When LiCuBeS2 (space group C2/m) is calculated with r2SCANh, the calculated smallest direct gap is 2.66 eV, the calculated density is 3.22 g/cm3 and the energy above the convex hull of competing phases is 138 meV atom⁻¹.
We ran HSE06 hybrid DFT on YHSe (space group P-6m2) and found that its calculated smallest direct gap is 2.73 eV.
We ran HSE06 hybrid DFT on Na5LiSi2O7 (space group P1) and found that its calculated smallest direct gap is 5.34 eV.
Experimentally, BaSiF6 (R-3m) has a density of 4.29 g/cm³ (294 K). We ran r2SCAN0 on BaSiF6 (space group R-3m) and found that its calculated smallest direct gap is 11.67 eV, its calculated density is 4.50 g/cm3 and its energy above the convex hull of competing phases is -173 meV atom⁻¹.
Measurements on ScVO4 (I41/amd) find an optical gap of 3.49 eV (77 K, lowest band of the luminescence excitation spectrum). We ran r2SCAN meta-GGA on zircon-type ScVO4 and found that its calculated smallest direct gap is 3.02 eV.
We ran HSE06 hybrid DFT on PdGeI4 (space group I4/mcm) and found that its calculated smallest direct gap is 1.25 eV.
We ran HSEsol on MgCuP (space group Pnma) and found that its calculated smallest direct gap is 1.43 eV, its calculated density is 4.53 g/cm3 and its energy above the convex hull of competing phases is -52 meV atom⁻¹.
We ran r2SCAN meta-GGA on LiRuO3 (space group R3c) and found that its calculated smallest direct gap is 0.76 eV.
When RbXeF7 (space group Cm) is calculated with r2SCAN meta-GGA, the calculated smallest direct gap is 3.62 eV.
When LaY3O6 (space group R3) is calculated with HSE06 hybrid DFT, the calculated smallest direct gap is 5.99 eV.
We ran HSE06 hybrid DFT on Zr3MoO8 (space group I-42m) and found that its calculated smallest direct gap is 3.39 eV.
We ran HSE06 hybrid DFT on SnH4 (space group I4_1/a) and found that its calculated smallest direct gap is 6.60 eV.